DFT results

| compound | symmetry | system | theory | remark | result | measured |
|---|---|---|---|---|---|---|
| B12GeC2 | Cm | -2.4% uniaxial deformation along [001] | GLLB-SC | - | directional harmonic mean hole mass ⟨1/m_h*⟩⁻¹ 0.673 mₑ | - |
| scandium aluminate | Cm | - | RPBE | doubtful: it includes the strain energy of another functional's geometry | formation energy per atom -2.9 eV/atom | - |
| ScLuAl2O6 | P21/c | P = 3 GPa | PET-MAD-S 1.6 (machine-learned potential) | - | V/N 11 Å³ per atom | - |
| InGa5P6 | P3m1 | - | PET-OMAD-S (machine-learned potential) | - | C44 33.84 GPa | - |
| aluminum phosphate | I-4 | +1% isotropic strain within the (001) plane | r²SCAN | - | cell parameter a 5.047 Å; c-axis length 7.353 Å; crystallographic density D_x 2.162 g cm⁻³; mean nearest-neighbour distance 1.562 Å; smallest first-neighbour distance of oxygen 1.527 Å; maximum first-shell O–neighbour separation r_max 1.527 Å | unstrained AlPO4 (I-4): a = 4.85, c = 6.6 Å (diffraction); unstrained AlPO4 (trigonal, P3121): density = 2.556 g/cm³ (single crystal, 298 K) |
| Sb2SSeTe | R3m | +0.75% isotropic strain within the (0001) plane | PBE+D3(BJ) | without LO-TO splitting | highest-frequency Γ mode without LO–TO splitting 225 1/cm | - |
| In4Si3O12 | I-43d | - | r²SCAN | - | calculated smallest valence-to-conduction band gap at the same k-point 1.991 eV | - |
| FeCoNi2B4 | Pmm2 | [100], [010] shear strain component = +4.5% | GGA-PBE | - | net magnetic moment μ 0.2 μ_B/atom | - |
| ordered Sn0.5Si0.5O2 | P2 | -2% isotropic strain within the (001) plane | rigid-ion Morse (force field) | - | strain-induced change in total energy 1.472 meV atom⁻¹; mean in-plane normal stress in the tension-positive convention -0.799 GPa | - |
| In2GaAl3N6 | Cm | -0.75% isotropic strain within the (001) plane | GGA-PBE | doubtful | directional harmonic mean hole mass ⟨1/m_h*⟩⁻¹ 0.596 mₑ | - |
| ScAl2BN4 | Cm | P = 6 GPa | r²SCAN | - | cell parameter a 10.67 Å; cell parameter along the b axis 2.887 Å; c-axis length 4.641 Å; crystallographic density D_x 3.860 g cm⁻³; mean nearest-neighbour distance 1.755 Å; Sc-site bond length averaged over the 3 nearest neighbours 2.146 Å | - |
| γ-gallium selenide | - | +2.4% isotropic strain within the (0001) plane | DFT-LDA | - | strain-induced change in total energy 9.090 meV atom⁻¹; mean in-plane normal stress in the tension-positive convention 2.616 GPa | - |
| Ta | Im-3m | - | GGA-PBEsol | - | D(E) averaged from about 0.2 eV below to about 0.2 eV above E_F 1.299 states/eV per atom; Fermi-surface average of v_F 6.167 10⁵ m/s; VRH shear modulus G 74.62 GPa; polycrystalline Young's modulus (Hill) 199.9 GPa; C11 287.7 GPa; C12 167.7 GPa | shear modulus = 69.2 GPa (bcc), Young's modulus = 185.7 GPa (bcc, polycrystal, 298 K), C11 = 260.23 GPa (cubic, single crystal, 298 K), C12 = 157 GPa (bcc, single crystal, 300 K, adiabatic) |
| ordered Cd0.5Hg0.5S | P-4m2 | -2.25% isotropic strain within the (001) plane | HSE | - | calculated band gap 0.9 eV | - |
| InAl4GaN6 | P3m1 | - | GGA-PBEsol | - | directional harmonic mean hole mass ⟨1/m_h*⟩⁻¹ 0.756 mₑ | - |
| Co2Ag3 | R-3m | - | MACE-MPA-0 (machine-learned potential) | - | formation energy per atom 0.4 eV/atom | - |
| cesium silver antimony chloride double perovskite | Fm-3m | - | GGA-PBE | - | electron band mass 0.36 mₑ | - |
| TaSbO5 | I4mm | - | GGA-PBE | - | formation energy per atom -1.9 eV/atom | - |
| 4H-SiC | P63mc | +1.6% biaxial strain in the (11-20) plane | GGA-PBE | - | directional harmonic mean hole mass ⟨1/m_h*⟩⁻¹ 0.694 mₑ | unstrained SiC (4H, P63mc): hole mass = 1 m_e (density-of-states) |
| SrAl2ZrO6 | P4/mmm | lattice fixed to that of BaAl2ZrO6 | HSE06@PBE | - | calculated smallest valence-to-conduction band gap at the same k-point 4.237 eV | - |
| hafnium ditelluride | P-3m1 | - | PBE+D3(BJ) | without LO-TO splitting | highest-frequency Γ mode without LO–TO splitting 184 1/cm | - |
| Sn3CO8 | P3m1 | - | GGA-PBE | - | V/N 23 Å³ per atom | - |
| ordered ZnTe0.75S0.25 | P-43m | -1.6% isotropic strain within the (001) plane | GGA-PBEsol | doubtful | static relative permittivity 11 | - |
| barium monogermanide | Cmcm | +2% uniaxial deformation along [100] | PET-MAD-S 1.6 (machine-learned potential) | - | strain-induced change in total energy 2.861 meV atom⁻¹; tension-positive uniaxial stress 1.374 GPa | - |